Simulation summary

| crystal | space group | system | method | result | experiment |
|---|---|---|---|---|---|
| uranium dodecaboride (UB₁₂) | Fm3̄m, #225 | compare: elements | PBEsol | volume in PBEsol 7.82 Å³ per atom; formation energy in PBEsol -0.268 eV per atom; largest moment on an atom in PBEsol 0.00 μB | volume = 8.01 Å³/atom (diffraction), formation enthalpy = -433.2 kJ/mol (298 K) |
| Zr₂Rh₃Pd₃ | Pmmm, #47 | compare: mixture | PBEsol | volume in PBEsol 15.24 Å³ per atom; formation energy in PBEsol -0.746 eV per atom; largest moment on an atom in PBEsol 0.00 μB | - |
| CsCl-type AuZn | - | compare: structure | PBEsol | volume in PBEsol 15.30 Å³ per atom; formation energy in PBEsol -0.227 eV per atom | volume = 16.23 Å³/atom (diffraction), formation enthalpy = -46.1 kJ/mol (298 K) |
| ScMnSi₂ | Pbam, #55 | compare: mixture | PBEsol | volume in PBEsol 13.98 Å³ per atom; formation energy in PBEsol -0.726 eV per atom; largest moment on an atom in PBEsol 1.17 μB | - |
| NaTa₃N₅ | Cmcm, #63 | compare: mixture | PBEsol | volume in PBEsol 11.62 Å³ per atom; formation energy in PBEsol -1.071 eV per atom | volume = 11.69 Å³/atom (diffraction) |
| Hf₂GeN | P6₃/mmc, #194 | compare: mixture | PBEsol | volume in PBEsol 14.90 Å³ per atom; formation energy in PBEsol -1.234 eV per atom | - |
| hcp Fe | P63/mmc | compare: elements | PBEsol | volume in PBEsol 9.81 Å³ per atom; formation energy in PBEsol 0.008 eV per atom; largest moment on an atom in PBEsol 0.00 μB | Fe (Im-3m): volume = 11.84 Å³/atom (diffraction) |
| Li₃Ni₄Ge₂ | P3̄m1, #164 | compare: mixture | PBEsol | volume in PBEsol 11.23 Å³ per atom; formation energy in PBEsol -0.342 eV per atom; largest moment on an atom in PBEsol 0.00 μB | - |
| HfNb₅C₄ | C2/m, #12 | compare: mixture | PBEsol | volume in PBEsol 13.08 Å³ per atom; formation energy in PBEsol -0.620 eV per atom | - |
| CrSi2-type tantalum digermanide | - | compare: mixture | PBEsol | volume in PBEsol 15.81 Å³ per atom; formation energy in PBEsol -0.322 eV per atom | volume = 15.79 Å³/atom (diffraction) |
| Zr2Ni2Si3 | Cmcm | compare: mixture | PBEsol | volume in PBEsol 14.44 Å³ per atom; formation energy in PBEsol -0.895 eV per atom | - |
| Cu₂ScO₄ | C2/c, #15 | compare: mixture | PBEsol | volume in PBEsol 9.76 Å³ per atom; formation energy in PBEsol -1.656 eV per atom; largest moment on an atom in PBEsol 0.34 μB | - |